Calculated properties

Fe3Pb [P63/mmc] by MACE-MPA-0 (machine-learned potential) → softest optical mode frequency at q = 0 (negative if unstable) 62.98 1/cm
In$_{4}$S$_{4}$TeSe [#44] by r²SCAN+D3(BJ) → Γ-point frequency of the computational cell's topmost phonon branch 352.2 1/cm, E$_{mix}$ (ref. In$_{2}$S$_{2}$Te and In$_{2}$S$_{2}$Se, both I41md) 0.935 meV atom⁻¹
TiRuCoGa [#216] by DFT (PBEsol) → calculated VBM–CBM gap 0.00 eV
YSc$_{2}$InN [#123] by DFT (PBEsol) → compression modulus 106 GPa
SrMgAg$_{2}$Zn$_{2}$ [#164] by r²SCAN+SOC → formation energy from the elements -0.22 eV per atom
Sc$_{2}$MoZn$_{5}$ [#107] by DFT (PBEsol) → softest optical mode frequency at q = 0 (negative if unstable) 59.71 1/cm
Pd$_{2}$PtSn [#123], -3% biaxial strain in the (001) plane by HISS → average v$_{F}$ 3.467 10⁵ m/s, total energy per atom referenced to zero strain 27.24 meV atom⁻¹, average in-plane stress (tensile positive) -9.888 GPa
FeSi-type RuSi [P213], -1.5% uniaxial strain along [001] by r2SCAN meta-GGA → calculated VBM–CBM gap 0.22 eV; vs experimental value: unstrained RuSi (P213): band gap 0.31 eV (activated resistivity)
CsRb$_{4}$Cl$_{5}$ [#71] by HSE12s → V/N 37.8 A^3/atom
Zr3S2Se4 [R3], -2% uniaxial strain along [0001] by r²SCAN+D3(BJ) (remark: without LO-TO splitting) → highest Γ-point phonon frequency 306 1/cm
Al2BP2As [P3m1], -0.5% biaxial strain in the (10-10) plane by HSEsol → calculated lowest direct band-gap energy E$_{dir}$ 2.017 eV
Cd$_{4}$STe$_{3}$ [#160] by HSEsol → calculated VBM–CBM gap 1.00 eV
Pt2CuAu [I4/mmm] by r2SCAN meta-GGA → mean density of states in a window of roughly ±0.2 eV centred on E$_{F}$ 0.752 states/eV per atom, average v$_{F}$ 4.220 10⁵ m/s, intraband plasma frequency ω$_{p}$ (isotropic average) 5.931 eV, intraband plasma energy for polarisation parallel to the basal plane 5.949 eV, free-carrier plasma energy in the c direction 5.894 eV, orientation-averaged ρλ product 9.043 10⁻¹⁶ Ω m²
Sr$_{2}$PdO$_{4}$ [#65] by WC → CBM effective mass 2.16 m0
CsInS$_{2}$ [#119] by DFT (PBEsol) → CBM effective mass 0.23 m0
LaInTe [P4/nmm] by r2SCAN meta-GGA → mean density of states in a window of roughly ±0.2 eV centred on E$_{F}$ 0.825 states/eV per atom